Computed values

We ran r²SCAN on GeSiN2O (Cc) and found that its volume is 12.8 Å3/atom.
When HfPtS2Se2 (Pm) (-2% uniaxial strain along [010]) is calculated with PBE+D3(BJ), the lowest optical-branch frequency at the BZ center (negative for an imaginary mode) is 77.30 cm^-1.
We ran revPBE on CdZnO2 (P3m1) (in the unit cell of MgZnO2) and found that its computed direct gap Eg,dir is 0.217 eV.
When GaAl5 (C2/m) is calculated with GGA-PBEsol (remark: doubtful: the k-mesh, or the interpolation on it, may be too coarse), the lattice parameter b is 2.908 Å and the length of lattice vector c is 5.596 Å.
When Co3NiSi8 (R-3m) is calculated with PET-OMAD-S (machine-learned potential), the volume is 12.6 Å3/atom.
We ran GFN1-xTB (tight binding) on W3MoS8 (P-6m2) (-2.25% biaxial strain in the (0001) plane) and found that its volume is 16.5 Å3/atom.
When rutile HfO2 (P42/mnm) is calculated with GGA-PBE, the ρ is 9.181 g/cm^3, the average nearest-neighbour interatomic distance is 2.095 Å, the a is 4.860 Å, the length of lattice vector c is 3.224 Å and the shortest distance between hafnium and a neighbouring atom is 2.095 Å. Experimentally, HfO2 (tetragonal, P42/nmc) has a density of 10.01 g/cm³ (theoretical density).
When BaSnHf2O6 (P4/mmm) is calculated with SevenNet-l3i5 (machine-learned potential), the C44 is 58.83 GPa, the ν_VRH is 0.290, the isotropic aggregate VP is 5.719 km s⁻¹, the transverse elastic wave velocity in the polycrystal is 3.110 km s⁻¹ and the elastic-constant Debye temperature TD is 423.2 K.
When WO3 (Pbca) is calculated with GGA-PBE (remark: doubtful), the average electron effective mass is 0.40 m₀. In the lab, WO3 (P21/c) shows an electron mass of 0.9 m_e (298 K, approximate value).
When VZr2CN2 (I4mm) is calculated with GGA-PBE (remark: doubtful), the ρ is 6.599 g/cm^3, the average nearest-neighbour interatomic distance is 2.151 Å, the a is 3.198 Å, the length of lattice vector c is 13.45 Å and the mean distance d_avg of the 6 nearest atoms from the V site is 2.228 Å.
When Hf2ZrSnSe8 (I-42m) is calculated with r²SCAN, the ρ is 6.844 g/cm^3, the average nearest-neighbour interatomic distance is 2.620 Å, the a is 6.507 Å, the length of lattice vector c is 13.74 Å and the mean distance d_avg of the 2 nearest atoms from the Se site is 2.661 Å.
We ran HSE06@PBE on Na5H7Se4O18 (P-1) ((010) plane strained biaxially by -1.2%) and found that its computed direct gap Eg,dir is 5.653 eV.
When manganese metatitanate (R3c) ((0001) plane strained biaxially by +1.5%) is calculated with GGA-PBE, the largest single-site spin moment (m_max) is 4.312 μ_B, the strain energy is 4.220 meV/atom and the direction-averaged in-plane stress σip (positive for tension) is 4.387 GPa. Measurements on unstrained MnTiO3 (R3c) find an ordered moment of 3.9 μB (for Mn, at 2 K, by neutron diffraction).
We ran LDA on diamond (carbon) and found that its computed direct gap Eg,dir is 5.573 eV. When it is measured, the smallest direct gap is 7.3 eV (ultraviolet reflectance with Kramers-Kronig analysis).
We ran r²SCAN on a two-dimensional crystal of HfZrSn2Se8 and found that its electron affinity (EA) is 5.25 eV.
We ran PET-OMAD-S (machine-learned potential) on rock-salt germanium(II) selenide (Fm-3m) and found that its volume is 21.5 Å3/atom. In experiments on GeSe (Pnma), the volume is 22.91 Å³/atom (diffraction).
We ran GGA-PBEsol on LaMn2Li3 (P6/mmm) (ε_[1-100] = +2.4%, uniaxial) and found that its ⟨ε⊥⟩ is -0.754 %.
When SrMnS3 (P6_3mc) is calculated with GGA-PBEsol, the largest single-site spin moment (m_max) is 2.691 μ_B.
We ran r²SCAN on Hf2ZrSiO8 (P2) (in the unit cell of Hf2ZrTiO8) and found that its average electron effective mass is 1.07 m₀.
When antimony tritelluride (R-3m) is calculated with LDA (remark: without LO-TO splitting), the highest optical phonon frequency at Γ is 167 cm^-1. Experiment gives Sb2Te3 (R-3m) a highest zone-centre phonon of 165 cm⁻¹ (rhombohedral, Raman spectroscopy).
When GaAlNAs (R3m) is calculated with vdW-DF-cx, the DOS within ~0.2 eV of EF is 0.225 states/eV per atom.
We ran r²SCAN on argutite (germanium oxide) ((100) plane strained biaxially by -1%) and found that its length of lattice vector c is 2.849 Å, its ρ is 6.253 g/cm^3, its average nearest-neighbour interatomic distance is 1.872 Å, its minimum first-shell coordination distance d_min of Ge is 1.872 Å, its maximum first-shell bond length around germanium is 1.910 Å and its out-of-plane strain normal to (100) is 1.105 %. Measurements on unstrained GeO2 (P42/mnm) find a = 4.395, c = 2.86 Å (X-ray diffraction). Measurements on unstrained GeO2 (α, tetragonal, P42/mnm) find a density of 6.239 g/cm³ (293 K).
We ran GGA-PBE on a two-dimensional crystal of MgZnCl4 and found that its electron affinity (EA) is 2.89 eV.
When Zn3S2Se (C222) (ε_[010] = -1.2%, uniaxial) is calculated with Stillinger-Weber (force field) (remark: doubtful: it relaxed to a cell whose proportions differ from the given one's by over 8%), the volume is 19.4 Å3/atom.